Crystal & Space group & Case & Method & Remark & Result & expt. \\
\hline
Mg2Cd2Se3Te & C2 & - & DFT-PBEsol & - & static dielectric constant ε_0 9.1 & - \\
C52H46O4 & P-1 & at 2 GPa & rVV10 & - & longest H bond length in the first coordination shell 1.105 Å; relative volume variation -9.437 % & - \\
URuGa & P-62m & - & mBEEF & - & density of states within about 0.2 eV of the Fermi energy 1.621 states/eV per atom; DOS spin polarization near E_F 52.73 %; highest spin moment of any atom 1.917 μ_B & - \\
Co3Ni & R-3m & - & DFT-PBEsol & - & unit-cell parameter a 2.445 Å; c lattice constant 24.03 Å; crystal density 9.428 g/cm3; mean nearest-neighbor separation 2.441 Å & - \\
MoCoGaC & P63mc & - & DFT-HSE06 & - & enthalpy of formation 0.05 eV/atom & - \\
PbTiAs2O8 & C2/m & - & HSE06+BSE & - & lowest direct exciton binding energy 0.874 eV; reflectance at 589 nm 13.80 %; refractive index at a wavelength of 589 nm 2.182 & - \\
Hf2Nb2WC5 & R3m & R3m order with 30% unlike pairs & PET-OMAD-S (machine-learned potential) & - & cell volume per atom 11.3 A^3/atom & - \\
CO2 & Pnma & at 2 GPa & r²SCAN+D4 & - & cell volume per atom 12.1 A^3/atom & CO2 (Pa-3) at ambient pressure: volume 14.82 Å³/atom (150 K, diffraction) \\
BaFePtO6 & P-31c & spins ferromagnetic & DFT (LDA) & doubtful: it includes the strain energy of another functional's geometry & enthalpy of formation -1.75 eV/atom & - \\
SrCuTeF & P4/nmm & - & DFT-PBEsol & - & enthalpy of formation -1.91 eV/atom & - \\
TaVS2Se2 & R3m & - & r²SCAN+D3(BJ) & - & enthalpy of formation -1.02 eV/atom & - \\
PdS2Br6 & P-1 & - & SevenNet-0+D3(BJ) (machine-learned potential) & - & cell volume per atom 28.4 A^3/atom & - \\